Within HSE06@PBE, Sb2SeTe2 in R3m is found to have a calculated minimum direct band gap of 0.238 eV. As measured, Sb2SeTe2 (alloy, R-3m) has a band gap of 0.24 eV (300 K, infrared transmission). A two-dimensional structure of ordered AlTe0.5Se0.5 in R3m (4 layers) was studied in HSE06@PBE, where its calculated minimum direct band gap equals 2.139 eV. Within GLLB-SC, ordered GeS0.5Se0.5 in P2_1/m is found to have a calculated minimum direct band gap of 1.802 eV. As measured, GeS0.5Se0.5 (alloy, Pnma) has a smallest direct gap of 1.38 eV (polarised absorption and photoreflectance). The (100) face of In3P2Sb in I-4m2 (8.6 Å film) was studied in HSE06+D3(BJ), where its calculated minimum direct band gap equals 1.412 eV. The (100) surface of SrCaH4 in Pmn21 (9.3 Å film) was studied in PBE0@PBE, where its calculated minimum direct band gap equals 4.821 eV. The (11-20) surface of MgZnS2 in R3m (5.8 Å film) was studied in HSE06@PBE, where its calculated minimum direct band gap equals 3.922 eV. A two-dimensional structure of B4N3P in R-3m (5 layers) was studied in HSE06@PBE, where its calculated minimum direct band gap equals 4.055 eV. The (100) surface of monoclinic AlNbO4 in C2/m (17.4 Å film) was studied in vdW-DF-cx, where its calculated minimum direct band gap equals 3.237 eV. A two-dimensional structure of ordered InSe0.5S0.5 in P6_3mc (3 layers) was studied in DFT (LDA), where its calculated minimum direct band gap equals 0.824 eV. AlN was studied in HSE06@PBE, where its calculated minimum direct band gap equals 5.721 eV. When it is measured, the band gap is 6.0 eV (wurtzite, 300 K). Within DFT-PBEsol, the (10-10) face of hexagonal ZnSe (3.5 Å film) is found to have a calculated minimum direct band gap of 2.205 eV. Experiment gives bulk ZnSe (P63mc) a band gap of 2.79 eV (single crystal, 295 K, photoconductivity maximum). Within rev-vdW-DF2, a two-dimensional structure of alpha-MoTe2 (3 layers) is found to have a calculated minimum direct band gap of 1.035 eV. Measurements on MoTe2 (P63/mmc) find a smallest direct gap of 1.06 eV (roughly, as the A exciton's energy, at an unstated temperature, by spectroscopic ellipsometry, on exfoliated multilayer flakes). Within HSE06@PBE, the (11-20) face of hexagonal CdTe (11.5 Å film) is found to have a calculated minimum direct band gap of 2.213 eV. Measurements on CdTe (P63mc) find a band gap of 1.47 eV (film, UV-Vis absorption). The (11-20) face of wurtzite GaSb in P6_3mc (6.5 Å film) was studied in HSE06@PBE, where its calculated minimum direct band gap equals 1.433 eV. In the lab, GaSb (P63mc) shows a band gap of 0.84 eV (nanostructure, monochromated valence EELS onset). Within HSE06@PBE, the (110) face of Cs2HfCl6 in Fm-3m (10.9 Å film) is found to have a calculated minimum direct band gap of 5.676 eV. Experiment gives bulk Cs2HfCl6 (Fm-3m) an optical gap of 5.6 eV (powder, photoluminescence excitation maximum of the intrinsic 375 nm emission). Within HSE06@PBE, alumotantite (AlTaO4) is found to have a calculated minimum direct band gap of 5.348 eV. Within HSE06@PBE, the (010) face of Ga2GeSiO7 in Cm (8.1 Å film) is found to have a calculated minimum direct band gap of 3.673 eV. Within PBE0@PBE, BaHfTe3 in Pnma is found to have a calculated minimum direct band gap of 1.499 eV. HgCd2S2Se in P3m1 was studied in DFT-HSE06, where its calculated minimum direct band gap equals 0.972 eV. YAl2N3 in Cmc21 was studied in HSE06@PBE, where its calculated minimum direct band gap equals 3.762 eV. The (10-10) face of LiCl in P6_3mc (6.8 Å film) was studied in DFT (LDA), where its calculated minimum direct band gap equals 5.611 eV. Experiment gives bulk LiCl (rock-salt, Fm-3m) a band gap of 9.5 eV (approximate). Within B3LYP, La2ScInO6 in P2_1/c is found to have a calculated minimum direct band gap of 6.458 eV. A two-dimensional structure of MgCd2Cl6 in P-31m (1 layer) was studied in PBEsol+D3(BJ), where its calculated minimum direct band gap equals 4.167 eV. Within MS2, the (100) face of K2HgO2 in I4/mmm (7.8 Å film) is found to have a calculated minimum direct band gap of 1.578 eV. The (11-20) surface of wurtzite SiGe in P63mc (5.9 Å film, hydrogen-capped) was studied in DFT-PBEsol, where its calculated minimum direct band gap equals 2.455 eV. The (11-20) surface of MgHg2S2Se in P3m1 (4.2 Å film) was studied in DFT-PBE, where its calculated minimum direct band gap equals 2.472 eV. Within RPBE, tetragonal ZrO2 is found to have a calculated minimum direct band gap of 4.119 eV. As measured, ZrO2 (tetragonal, P42/nmc) has a smallest direct gap of 5.87 eV (film, nanostructure, 5 nm layers in Al2O3 nanolaminate, Al2O3 absorption subtracted, optical transmission and reflection). The (0001) face of alpha-quartz GeO2 (7.7 Å film) was studied in PW91, where its calculated minimum direct band gap equals 2.437 eV. When bulk GeO2 (hexagonal, quartz type, P3121) is measured, the band gap is 6.6 eV. Within DFT-PBEsol, the (11-20) face of CaHfO2F2 in R3m (3.7 Å film) is found to have a calculated minimum direct band gap of 4.367 eV. The (100) face of Ga3AsSb2 in I-4m2 (4.2 Å film) was studied in SCAN, where its calculated minimum direct band gap equals 0.840 eV. ordered Sn0.5Ge0.5O2 in P-42_1m was studied in DFT-PBEsol, where its calculated minimum direct band gap equals 0.951 eV. The (001) face of K2NiF4-type Ba2SnO4 (19.9 Å film) was studied in vdW-DF-cx, where its calculated minimum direct band gap equals 2.347 eV.